Calculated properties

Formula	Symmetry	Method	Remark	Result	expt.
Th7Rh3	P63mc	PBE	-	lattice constant a 10.048 Å; lattice constant c 6.305 Å	a = 10.028, c = 6.293 Å (diffraction)
xenotime-type lutetium phosphate	-	MS2	-	volume 11.5 Å³/atom	volume = 11.45 Å³/atom (diffraction)
titanium oxybromide	Pmmn	revPBE+D3	-	spin moment of Ti 0.00 μB	-
brucite Mg(OH)2	P-3m1	r2SCAN+rVV10	-	elastic constant C33 79.5 GPa; elastic constant C44 31.8 GPa; elastic constant C66 63.4 GPa	C33 = 46.3 GPa (brucite, trigonal, single crystal, 300 K, Brillouin scattering), C44 = 21.7 GPa (brucite, trigonal, single crystal, 300 K, Brillouin scattering)
Cs2Hg6S7	P4_2nm	r2SCAN+D4	-	volume 27.6 Å³/atom	volume = 27.62 Å³/atom (215 K, diffraction)
rhombohedral boron carbide	-	r2SCANh	-	static dielectric constant 8.3	static permittivity = 10 (rhombohedral)
CsSc(SeO3)2	Pnma	r2SCAN+D4	-	lattice constant a 17.473 Å; lattice constant b 5.621 Å; lattice constant c 6.932 Å	a = 17.48, b = 5.604, c = 6.992 Å (298 K, diffraction, on the paper's own axes)
gamma'-molybdenum monocarbide	-	revTPSS	-	elastic constant C33 483 GPa; elastic constant C44 189 GPa; elastic constant C66 172 GPa	-
2-manganese tetraphosphide	-	PBE0	-	lattice constant a 5.068 Å; lattice constant b 5.781 Å; lattice constant c 5.826 Å; cell angle α 107.46 degrees; cell angle β 115.96 degrees; cell angle γ 93.79 degrees	a = 5.861, b = 5.104, c = 5.836 Å (diffraction, on the paper's own axes)
zinc-blende copper(I) chloride	-	rev-vdW-DF2	without LO-TO splitting	highest zone-center phonon frequency 148 cm-1	highest zone-centre phonon = 166 cm⁻¹ (4.2 K, inelastic neutron scattering)
BaHo2ZnO5	Pnma	PBE0	of the electrons alone, at long wavelengths	refractive index 1.99; birefringence 0.0163	-
3R-copper indium oxide	-	SCAN	without LO-TO splitting	highest zone-center phonon frequency 676 cm-1	highest zone-centre phonon = 678 cm⁻¹ (3-layer polytype, powder, Raman)